DFT results

PET-OMAD-S (machine-learned potential) run on rhombohedral Ga3In2P3As2 [R3m] finished: elastic stiffness c44 = 28.92 GPa, Voigt-Reuss-Hill Poisson ratio ν_VRH = 0.282, HV (empirical estimate) = 5.073 GPa, polycrystalline longitudinal sound velocity = 4.766 km s⁻¹, transverse sound velocity vt of the polycrystalline aggregate = 2.627 km s⁻¹, ΘD (elastic) = 305.4 K
SCAN run on cubic RhHfLiSi [F-43m] (remark: doubtful) finished: electron band mass = 4.19 m_e
PET-OMAD-S (machine-learned potential) run on cubic RuTa3 [Fm-3m] finished: polycrystalline longitudinal sound velocity = 4.582 km s⁻¹, transverse sound velocity vt of the polycrystalline aggregate = 2.359 km s⁻¹, ΘD (elastic) = 309.7 K
r2SCAN+rVV10 run on PNO2F6 [C2/m], at 1 GPa finished: cell volume per atom = 10.9 Å³/atom
RS-DDH run on trigonal Zn4SSe3 [P3m1], -1.5% biaxial strain in (0001), no Poisson relaxation finished: calculated lowest direct bandgap = 2.732 eV
DFT (PBEsol) run on tetragonal PdPtRhNb [I-4m2] finished: cell volume per atom = 14.9 Å³/atom
PBEsol+DMFT run on TaW2Ru [F-43m] finished: largest screened d-shell local moment in the paramagnetic phase = 0.130 Bohr magnetons, largest instantaneous d-electron local moment = 1.539 Bohr magnetons, quasiparticle mass enhancement = 1.061
PET-OMAD-S (machine-learned potential) run on LuSc2AlN4 [R3m] (remark: without LO-TO splitting) finished: highest-frequency Γ mode without LO–TO splitting = 664 cm-1
DFT-LDA run on Ti4WGa3 [P4/mmm] (remark: doubtful: it includes the strain energy of another functional's geometry) finished: formation energy per atom = -0.40 eV atom⁻¹
N12-SX run on CaPdCuGa [R3m] finished: calculated band-gap energy = 0.00 eV
DFT (PBEsol) run on tetragonal CdZnPt2Sr [I-4m2] finished: compression modulus = 93 GPa
r2SCAN+D3(BJ) run on monoclinic PtSnTi2Se8 [P2/m] finished: average nearest-neighbor distance around Ti (CN = 6) = 2.574 Å
DFT (PBEsol) run on rhombohedral Ag2InSb [R-3m] (remark: without LO-TO splitting) finished: highest-frequency Γ mode without LO–TO splitting = 133 cm-1
r2SCAN meta-GGA run on rhombohedral Al2In3N3P2 [R3m], in the unit cell of Ga3Al2N3P2 (remark: without LO-TO splitting) finished: highest-frequency Γ mode without LO–TO splitting = 856 cm-1
HSE12s run on cubic Si3P4 [Fd-3m] finished: calculated band-gap energy = 0.00 eV
PBEsol0 run on orthorhombic Zn3MgS3Se [Amm2], ε_biax = -2% in the (001) plane finished: calculated lowest direct bandgap = 3.673 eV
MGGAC run on tetragonal SnAg2MgTe4 [I-4], uniaxially strained by +1.2% along [100] finished: calculated band-gap energy = 1.32 eV
DFT (PBEsol) run on tetragonal ZnPt2Sc [P4/mmm] finished: DOS near EF (about ±0.2 eV) = 0.277 states/eV per atom, mean magnitude of the group velocity on the Fermi surface = 7.368 10⁵ m/s, modulus of rigidity (Hill average) = 51.23 GPa, Hill-averaged Young's modulus = 139.8 GPa, elastic stiffness c11 = 200.6 GPa, elastic stiffness c12 = 178.8 GPa
HSE06 hybrid DFT run on cubic CuRhZrSc [F-43m], ε_biax = +2.25% in the (001) plane finished: cell volume per atom = 17.7 Å³/atom
r2SCAN meta-GGA run on trigonal LaCsS2O8 [P-3m1] finished: mass density = 3.216 g/cc, average nearest-neighbor distance ⟨dNN⟩ = 1.707 Å, unit-cell parameter a = 5.640 Å, length of lattice vector c = 8.698 Å, avg. NN distance at the La site (6 neighbors) = 2.387 Å; vs experiment: LaCsS2O8 (monoclinic, P21/c): density = 4.13 g/cm³ (calculated from X-ray cell)
MACE-MPA-0 (machine-learned potential) run on orthorhombic Al2MoTi [Imm2] finished: cell volume per atom = 15.5 Å³/atom
N12 run on tetragonal ZnScLa2 [P4mm] finished: DOS near EF (about ±0.2 eV) = 1.414 states/eV per atom, mean magnitude of the group velocity on the Fermi surface = 2.388 10⁵ m/s, Drude plasma energy ħω_p averaged over directions = 3.535 eV, in-plane Drude plasma frequency = 3.785 eV, intraband plasma frequency ωp (E ∥ c) = 2.974 eV, ρ0λ averaged over transport directions = 12.59 10⁻¹⁶ Ω m²
r2SCAN meta-GGA run on RbAsS2 [Cc] finished: minimum distance from Rb to its nearest neighbors = 3.226 Å, longest Rb bond length in the first coordination shell = 3.667 Å
r2SCAN meta-GGA run on TiRu3C2N2 [I4/mmm] finished: mass density = 8.514 g/cc, average nearest-neighbor distance ⟨dNN⟩ = 2.121 Å, unit-cell parameter a = 4.242 Å, length of lattice vector c = 8.738 Å, avg. NN distance at the Ru site (6 neighbors) = 2.137 Å
PET-MAD-S 1.6+D3(BJ) (machine-learned potential) run on 1T-GeS2 [P-3m1] finished: cell volume per atom = 19.6 Å³/atom; vs experiment: GeS2 (I-42d): volume = 22.88 Å³/atom (diffraction)
PET-OMAD-S (machine-learned potential) run on monoclinic Au4Ca2Ba2AsP3 [Cm] finished: compression modulus = 67 GPa
r2SCAN meta-GGA run on Rh2Cu3 [I4/mmm] finished: cell volume per atom = 12.6 Å³/atom
revM11 run on rhombohedral MgCs2C2O6 [R-3m] finished: calculated band-gap energy = 9.32 eV
DFT (PBEsol) run on tetragonal AlBAs2 [P-4m2] (remark: without LO-TO splitting) finished: highest-frequency Γ mode without LO–TO splitting = 606 cm-1
HSE06+D3(BJ) run on TiAs2O6H2 [P-3] finished: formation energy per atom = -1.47 eV atom⁻¹
MACE-MPA-0 (machine-learned potential) run on orthorhombic Mo3WC4 [Pmm2] finished: modulus of rigidity (Hill average) = 172.9 GPa, Hill-averaged Young's modulus = 452.2 GPa, Voigt-Reuss-Hill Poisson ratio ν_VRH = 0.308, polycrystalline longitudinal sound velocity = 7.704 km s⁻¹, transverse sound velocity vt of the polycrystalline aggregate = 4.061 km s⁻¹, ΘD (elastic) = 621.5 K
r2SCAN+SOC run on monoclinic ZnSrSb [C2/m] finished: formation energy per atom = -0.78 eV atom⁻¹